DFT results

| crystal | space group | system | lab value | functional | remark | result |
|---|---|---|---|---|---|---|
| LaRhPdP₂(100) surface | P4/nmm | film 4.2 angstroms in thickness | - | DFT (LDA) | - | mean density of states in a window of roughly ±0.2 eV centred on E_F 0.896 states/eV per atom |
| MgCd₂STe₂ | Cm | - | - | DFT-r2SCAN | - | formation energy from the elements -0.83 eV atom⁻¹ |
| VW₃Cr₄(110) surface | P4/mmm | film 6.3 angstroms in thickness | - | DFT-HSE06 | - | theoretical band gap E_g 0.00 eV |
| Pd₄Ag₃ | Immm | - | - | DFT-PBEsol | - | Debye temperature Θ_D from the average sound velocity 292.3 K |
| ZrTi₅Fe₄Cu₂ | I4/mmm | - | - | MS2 | doubtful: it includes the strain energy of another functional's geometry | enthalpy of mixing ΔH_mix from the P4/mmm end members Zr₃Fe₂Cu and Ti₃Fe₂Cu 35.50 meV per atom |
| Sc₃IrRhSn | I4/mmm | - | - | DFT-r2SCAN | - | mean density of states in a window of roughly ±0.4 eV centred on E_F 0.454 states/eV per atom; enthalpy of mixing ΔH_mix from the P4/mmm end members Sc₃Ir₂Sn and Sc₃Rh₂Sn -6.123 meV per atom |
| Ta6NbWC8 | Immm | neutral Nb-on-Ta antisite (site 2 of 3), 32-atom cell, from the pure elements | - | DFT-PBEsol | doubtful | formation energy E_f 0.02 eV |
| Sn₈Si₇C | P1 | neutral V_Sn defect (site 2 of 8), 32 atoms/cell | - | rSCAN | - | mean density of states in a window of roughly ±0.4 eV centred on E_F 0.230 states/eV per atom |
| LaCoGeN | P4/nmm | (100) surface, 9.6 Å film | - | rev-vdW-DF2 | - | vacuum work function 3.47 eV |
| tetragonal SrMoO₄ | - | - | - | DFT (LDA) | - | conduction-band effective mass 2.38 m_0 |
| BaTeS3 | Pnma | Pb substituting for Ba, 1 in 8 | - | r2SCAN+rVV10+SOC | doubtful: it includes the strain energy of another functional's geometry | substitution energy E_sub 4.67 eV |
| CV₂ | P-3m1 | - | - | rev-vdW-DF2 | - | mean density of states in a window of roughly ±0.4 eV centred on E_F 0.640 states/eV per atom |
| LaBi₂Sb₂(110) surface | Cmcm | film 8.8 angstroms in thickness | - | DFT-PBEsol | - | theoretical band gap E_g 0.00 eV |
| TaIr | Pmma | - | volume = 15.47 Å³/atom (diffraction) | DFT-PBEsol | - | cell volume per atom 15.6 Å³/atom |
| CdSiPAs | I2₁2₁2₁ | - | - | PET-OMat-S+D3(BJ) (machine-learned potential) | - | formation energy from the elements -0.12 eV atom⁻¹ |
| Sr₆N₂BiSb | Fm-3m | - | - | DFT (LDA) | doubtful: it includes the strain energy of another functional's geometry | enthalpy of mixing ΔH_mix from the Pm-3m end members Sr₃NBi and Sr₃NSb 0.606 meV per atom |
| Pt3In2Sb | Cmcm | - | - | DFT-PBEsol | - | K_0 140 GPa |
| Ba₃AgSb₂O₉ | P-3m1 | neutral Ag_Sb defect, 45 atoms/cell | - | DFT-HSE06 | doubtful: a missing or small moment may come from starting with too little spin, or none | mean density of states in a window of roughly ±0.4 eV centred on E_F 0.119 states/eV per atom |
| Pd2AgSn2 | P-3m1 | (10-10) surface, 11.8 Å film | - | DFT-r2SCAN | - | vacuum work function 4.57 eV |
| CaAu₃Zn₃(0001) surface | P6₃/m | film 4.2 angstroms in thickness | - | DFT-r2SCAN | - | average nearest-neighbor distance 2.567 Å; film thickness measured between the outermost atomic centers 3.184 Å; shortest nearest-neighbor distance 2.498 Å |
| Pu2Pd2In | P4/mbm | - | - | DFT-r2SCAN | not the ground state | net spin moment 2.13 μB per atom |
| Sc₈Ag₄Zn₃Cd | Fmm2 | - | - | PET-OMat-S (machine-learned potential) | - | cell volume per atom 20.0 Å³/atom |
| VCrFeSi | F-43m | - | - | DFT-r2SCAN | doubtful | formation energy from the elements -0.28 eV atom⁻¹ |
| UCuAs₂(100) surface | P4/nmm | film 5.9 angstroms in thickness | - | DFT-PBEsol | - | net spin moment 0.50 μB per atom |
| CaCuO₂ | P4/mmm | W_Cu defect, substituted fraction x = 1/8 | - | DFT-PBEsol | - | mean density of states in a window of roughly ±0.4 eV centred on E_F 0.193 states/eV per atom |
| Au3Cu5Sn8 | P3m1 | neutral Sn vacancy (site 6 of 8), 48-atom cell, from the pure elements | - | DFT-PBEsol | - | formation energy E_f 1.53 eV |
| FeRh₄Si₂ | R-3m | - | - | DFT-PBEsol | - | mean density of states in a window of roughly ±0.4 eV centred on E_F 0.551 states/eV per atom; spin polarization near E_F -36.64 %; maximum spin magnetic moment on a single atom 3.077 Bohr magnetons |
| CaRuBN | P4/nmm | - | - | DFT-PBEsol | - | K_0 157 GPa |
| vacancy-ordered double perovskite Cs₂TeCl₆ | - | neutral Te_Cl defect, 36 atoms/cell | - | DFT-PBEsol | - | net spin magnetization integrated over the cell 1 Bohr magnetons; maximum spin magnetic moment on a single atom 0.405 Bohr magnetons |
| Li2YBiTe4 | P2/m | Ti substituting for Bi, 1 in 4 | - | DFT-r2SCAN | - | net spin magnetization integrated over the cell 1 Bohr magnetons; maximum spin magnetic moment on a single atom 0.998 Bohr magnetons |
| NbW3S6Se2 | Imm2 | V substituting for W (next to 6 S), 1 in 6 | - | GFN1-xTB (tight binding) | doubtful: it relaxed to a cell whose proportions differ from the given one's by over 8% | mean density of states in a window of roughly ±0.4 eV centred on E_F 0.535 states/eV per atom |
| Cs₂PdS₂(100) surface | Cmc2₁ | film 5.5 angstroms in thickness | - | r2SCAN+D3(BJ) | - | vacuum work function 2.11 eV |